[r2SCAN+D3(BJ)] Ti2SnSe6 [P-31m, no. 162], at 0.5 GPa: DOS near E_F (about ±0.2 eV) = 0.213 states/eV per atom
[DFT (PBEsol)] NaLa2TlSe3S [Pm, no. 6]: cell volume per atom = 28.9 Å^3/atom
[DFT (PBEsol)] V11Cu [Immm] (remark: doubtful: the average over energy may be far from the value at the Fermi level itself, and can even change the other way): DOS near E_F (about ±0.4 eV) = 1.249 states/eV per atom
[hybrid DFT (HSE06)] HfNbS4 [P-3m1, no. 164], +0.8% uniaxial strain along [1-100]: DOS near E_F (about ±0.4 eV) = 0.288 states/eV per atom
[DFT (r2SCAN)] In3PtAu2 [P4/mmm, no. 123]: softest optical mode frequency at q = 0 (negative if unstable) = 25.54 cm^-1
[SevenNet-l3i5 (machine-learned potential)] Fe3CoPtNi [P4mm, no. 99]: E_f = -0.13 eV per atom
[PBEsol+DMFT] FeMnO3 [P21/m, no. 11], at 12 GPa: largest paramagnetic-state d-shell local moment at long times = 3.763 Bohr magnetons, largest equal-time local magnetic moment of any d shell = 3.795 Bohr magnetons
[AM05] La2Ir4GeSi3 [P-4m2]: computed band-gap energy = 0.00 eV
[PET-OMat-S (machine-learned potential)] orthorhombic perovskite lead zirconate [Pbam, no. 55], +1% biaxial strain in the (001) plane: cell volume per atom = 14.9 Å^3/atom [experiment: unstrained PbZrO3 (Pbam): volume = 14.25 Å³/atom (300 K, diffraction)]
[DFT (r2SCAN)] TaMoSi2C4 [P3m1, no. 156], P3m1 order with 10% unlike pairs: calculated density = 6.637 g/cm3, mean distance to the closest neighbouring atom = 1.948 Å, unit-cell edge length a = 3.170 Å, lattice parameter c = 21.91 Å
[PET-OMat-S (machine-learned potential)] SnZn6S7 [R3m, no. 160]: cell volume per atom = 21.7 Å^3/atom
[hybrid DFT (HSE06)] CsRbMg2Bi2 [P4mm] (remark: doubtful: it includes the strain energy of another functional's geometry): E_f = -0.57 eV per atom
[DFT (PBEsol)] BeHg2Zn2Se5 [R3m]: cell volume per atom = 23.7 Å^3/atom
[DFT (LDA)] Cs2KVBr6 [Fm-3m, no. 225]: spin polarization around the Fermi energy = 100 %, maximum site-projected spin moment = 1.805 Bohr magnetons
[DFT (r2SCAN)] La2Pd4Al3Si [P-4m2, no. 115]: calculated density = 6.965 g/cm3, mean distance to the closest neighbouring atom = 2.676 Å, unit-cell edge length a = 4.384 Å, lattice parameter c = 10.08 Å, average first-shell bond length around the Al site = 2.525 Å
[DFT (LDA)] TiPtS4 [P-3m1], on the lattice of SnPtS4: computed lowest direct band-gap energy E_dir = 0.392 eV